Cd3HgSb4As4 (R3m), +3% biaxial strain in the (0001) plane / r2SCAN+D3(BJ)+SOC / calculated band gap 0.00 eV
L12 MnPt3 (Pm-3m), -1.6% biaxial strain in the (110) plane / HLE17 / density of states within about 0.2 eV of the Fermi level 0.837 states/eV per atom / mean Fermi velocity 4.196 10⁵ m/s / spin polarisation near the Fermi level -10.03 % / largest spin moment on one atom 4.290 μB [experimental value: unstrained MnPt3 (Pm-3m): ordered moment = 3.6 μB (for Mn, 77 K, neutron diffraction with magnetization)]
monoclinic GaAl$_3$O$_6$ (Pc, No. 7), +2% axial strain in the [010] direction / DFT (PBEsol) / lowest optical phonon at the zone centre (negative if imaginary) 158.7 cm⁻¹ / mean electronic relative permittivity 3.756 / long-wavelength refractive index (mean over directions) 1.938
hexagonal Nb$_2$BSb (P6$_3$/mmc, No. 194) / r2SCAN meta-GGA / resistivity from phonons at 300 K (in the basal plane) 44.56 μΩ cm / resistivity from phonons at 300 K (along c) 15.48 μΩ cm / electron-phonon coupling constant λ 0.317 / electrons' mean free path at 300 K 7.865 nm
monoclinic WNb$_5$ (C2/m, No. 12) / r2SCAN meta-GGA / mean distance from the Nb site to its first shell of neighbours 3.006 Å
MnGa2S4 (I-4) / EV93 / magnetic moment 0.71 μB/atom
trigonal MnCd$_2$Cl$_6$ (P$\bar{3}$1m, No. 162) / r2SCAN+rVV10 / magnetic moment 0.56 μB/atom
tetragonal In$_2$BP$_3$ (I$\bar{4}$m2, No. 119) / DFT (PBEsol) (remark: without LO-TO splitting) / highest zone-center phonon 603 cm-1